Calculated properties

Cr3Si-type triniobium aluminide, tantalum on the niobium site, site fraction 1/24 / DFT (PBEsol) / density of states within about 0.4 eV of the Fermi level: 1.249 states/eV per atom
hawleyite (cadmium sulfide), (110) surface, slab thickness = 10.4 Å / DFT-LDA (remark: doubtful: it includes the strain energy of another functional's geometry) / surface energy: 0.53 J/m2
HfNCl (Pmmn), sheet, 1 layer / DFT (PBE) (remark: doubtful: it includes the strain energy of another functional's geometry) / formation energy: -1.88 eV/atom
zirconium nitride (ZrN) (P63/mmc, No. 194) / LDA (VWN) (remark: doubtful) / mean Fermi velocity: 4.799 10⁵ m/s
gamma-TaNO, (001) surface, slab thickness = 6.4 Å / DFT (PBEsol) / calculated band gap: 1.88 eV [lab value: bulk TaNO (C2/m): optical gap = 2.15 eV (roughly, at an unstated temperature)]
Ta2ScLaO8 (C222, No. 21) / WC (remark: doubtful) / electron effective mass: 0.45 m_e
SnIrO4 (I41md) / DFT (PBE) (remark: doubtful: it includes the strain energy of another functional's geometry) / formation energy: -1.05 eV/atom
Co4Ti4SbAs3 (P-43m, No. 215), scandium on the titanium site (site 1 of 2), site fraction 1/8 / r2SCAN meta-GGA / calculated widest gap near the Fermi level: 1.245 eV / calculated gap between filled and empty levels: 0.000 eV